Calculated properties

We ran HSE06 on monoclinic Cu₂SiS₃ and found that its calculated min. direct gap is 2.46 eV. Measurements on it find a band gap of 2.56 eV (powder).
We ran HSE06 on NbLuPb₂O₆ (No. 146) and found that its calculated min. direct gap is 4.04 eV.
We ran HSE06 on NbYN₂Cl₂ (No. 107) and found that its calculated min. direct gap is 2.37 eV.
We ran HSE06 on ZnSbO₂Cl (No. 99) and found that its calculated min. direct gap is 3.77 eV.
We ran r2SCAN+rVV10 on wurtzite AlP (No. 186) and found that its calculated min. direct gap is 2.90 eV. Measurements on AlP (zincblende, F-43m) find a smallest direct gap of 3.63 eV (at zone centre, extrapolated to 0 K).
When Al2(SeO3)3 (P63/m) is calculated with HSE06, the calculated min. direct gap is 6.41 eV.
We ran r2SCAN on KBF₄ (No. 11) and found that its calculated min. direct gap is 9.13 eV.
We ran HSE06 on K₂Si₄O₉ (No. 5) and found that its calculated min. direct gap is 6.49 eV.
We ran HSE06 on LT-CoLiO₂ and found that its calculated min. direct gap is 4.36 eV.
When Li2PbZnO4 (I-4m2) is calculated with HSE06, the calculated min. direct gap is 3.09 eV.
When BaO₂H₂ (No. 164) is calculated with r2SCAN, the calculated min. direct gap is 4.27 eV.
When AcKTe₂ (No. 166) is calculated with HSE06, the calculated min. direct gap is 2.98 eV.
We ran HSE06 on CuLaOS (No. 129) and found that its calculated min. direct gap is 2.99 eV and its mass per unit volume is 6.12 g/cm3. Measurements on CuLaOS (P4/nmm) find a band gap of 3.14 eV (tetragonal layered CuLaOS-type, powder, optical absorption edge) and a density of 6.14 g/cm³ (measured density).
We ran r2SCAN on Zn₂GeO₄ (No. 122) and found that its calculated min. direct gap is 2.57 eV. In experiments on Zn2GeO4 (willemite, R-3), the band gap is 4.6 eV.
When Na₂Ge₄O₉ (No. 5) is calculated with HSE06, the calculated min. direct gap is 4.73 eV.
We ran HSE06+D3 on InCdIO₆ (No. 150) and found that its calculated min. direct gap is 2.53 eV, its mass per unit volume is 6.68 g/cm3 and its energy relative to competing phases is 43 meV/atom.